Calculated properties

[HSE06@PBE] orthorhombic Al₂Ga₃Sb₅ (No. 44): computed smallest direct gap = 1.174 eV [experiment: Al0.4Ga0.6Sb (alloy, F-43m): band gap 1.16 eV (300 K, cast ingot, p-type 8.6e17 to 2.8e18 cm-3, optical)]
[HSE06@PBE] K2NiF4-type barium orthostannate: computed smallest direct gap = 5.131 eV
[HSE06] beta-germanium nitride: computed smallest direct gap = 3.524 eV
[HSEsol] zinc oxide (ZnO), (100) thin film, thickness t ≈ 11 Å: computed smallest direct gap = 2.583 eV
[HSE06@PBE] orthorhombic SiGeO₄ (No. 65), (100) surface plane, 12.3-Å-thick slab: computed smallest direct gap = 4.451 eV
[PBE0@PBE] monoclinic SnSSe (No. 12), nanosheet, 3 monolayers: computed smallest direct gap = 2.502 eV
[PBE] 2H delafossite AlAuO₂, (101̄0) surface plane, 5.1-Å-thick slab: computed smallest direct gap = 2.165 eV
[HSE06@PBE] ZrGeO4 (Cmmm): computed smallest direct gap = 3.239 eV
[PBE+D3(BJ)] chalcopyrite CuGaSe2 (I-42d): computed smallest direct gap = 0.179 eV [experiment: band gap 1.6 eV]
[LDA] BN (P-6m2), sheet, 1 layer: computed smallest direct gap = 4.616 eV [experiment: BN (hexagonal (h-BN), P63/mmc): smallest direct gap 6.4 eV (film, 300 K, photocurrent spectroscopy)]
[r2SCAN] orthorhombic Pb₃SSe₂ (No. 71): computed smallest direct gap = 0.670 eV
[PBE+D3(BJ)] monoclinic BiSbSe₂Te (No. 12), nanosheet, 1 layer thick: computed smallest direct gap = 1.195 eV [experiment: bulk BiSbSe2Te (alloy, R-3m): band gap 0.26 eV (5 K, onset of infrared transmittance)]
[HSE06+D3(BJ)-ATM] tetragonal SnSiO₄ (No. 113), (100) surface plane, 6.8-Å-thick slab: computed smallest direct gap = 3.752 eV
[PBE+D3(BJ)] orthorhombic ZnHg₂SeTe₂ (No. 44), (100) surface plane, 6.6-Å-thick slab: computed smallest direct gap = 0.798 eV
[HSE06@PBE] monoclinic Ga₆TeSe₅ (No. 8), nanosheet, 1 layer thick: computed smallest direct gap = 2.616 eV
[PBEsol] monoclinic silica (SiO₂) (No. 4), (100) surface plane, 13.1-Å-thick slab: computed smallest direct gap = 1.763 eV [experiment: bulk SiO2 (P42/mnm): optical gap 8.75 eV (single crystal, 290 K, optical absorption threshold)]